First-principles data

## Ag3NbSe2Te2 [Fmm2]
HSE06 results
average electron effective mass: 0.67 m_0

## InGa2 [I4/mmm], +3% isotropic strain within the (001) plane
BEEF-vdW results
remark: doubtful: the k-mesh, or the interpolation on it, may be too coarse
atomic volume: 23.4 Å³ per atom

## Sr2CaAsPO8 [R3m]
HSE06 results
calculated energy gap: 6.44 eV

## Mg2ZnSnO4 [C2/m]
PBEsol results
remark: doubtful: it relaxed to a cell whose proportions differ from the given one's by over 8%
aggregate compressional wave velocity VP: 6.030 km/s
transverse sound velocity vt of the polycrystalline aggregate: 3.027 km/s
Debye temperature (elastic): 451.8 K

## V3Ag [Pm-3m]
LAK results
density of states N(E) averaged over approximately EF ± 0.2 eV: 1.609 states/eV per atom
average Fermi velocity: 2.350 10⁵ m/s

## LiSbO3 [R-3c]
SevenNet-l3i5 (machine-learned potential) results
atomic volume: 10.8 Å³ per atom
measured: LiSbO3 (Pnna): volume = 10.78 Å³/atom (diffraction)

## TeO3 [P-421c]
HSE06+D3(BJ) results
calculated energy gap: 1.78 eV
measured: TeO3 (VF3-type rhombohedral (phase I, beta-TeO3), R-3c): band gap = 3.25 eV (powder)

## K2LiAg3V2O8 [P-4], +1% isotropic strain within the (001) plane
PBEsol results
directional harmonic mean hole mass ⟨1/mh*⟩⁻¹: 1.502 m_0
strain energy per atom: 0.492 meV per atom
mean biaxial stress (tension positive): 0.553 GPa